formula  symmetry  case  functional  result  experimental value
Mg2Zn4SSe5  P3m1  point defect V_{Mg}⁰ (site 1 of 2), 48-atom supercell, elemental reference states  MACE-MPA-0 (machine-learned potential)  formation energy 3.9 eV  -
Al3AsSb2  I-4m2  point defect Ge_{As}, 1 of 9 replaced  DFT-PBEsol  calculated widest gap near the Fermi level 0.803 eV; calculated gap between filled and empty levels 0.000 eV  -
CrFe2Rh3  Cmmm  -  PET-OMat-S (machine-learned potential)  lowest optical phonon at the zone centre (negative if imaginary) 104.8 cm⁻¹  -
AgSn2  I4/mmm  -  AM05  density of states within about 0.4 eV of the Fermi level 0.391 states/eV per atom  -
NaSrAs  F-43m  -  hybrid DFT (HSE06)  volume 31 Å³ per atom  NaSrAs (P-62m): volume 27.04 Å³/atom (diffraction)
Sc4Nb6Ge5As  Cm  small pair separation  DFT (r2SCAN)  density of states within about 0.4 eV of the Fermi level 0.499 states/eV per atom; interaction energy of the pair (negative for attraction) -0.175 eV  -
BeO  P42/mnm  Fe substituting for Be, 1 in 16  hybrid DFT (HSE06)  calculated gap between filled and empty levels 4.213 eV; net spin moment of the cell 4 μB; largest spin moment on one atom 3.584 μB  -
Ga3AlP2Sb2  P3m1  (11-20)-oriented surface, film thickness 10.2 Å  hybrid DFT (HSE06)  electron affinity 3.8 eV  -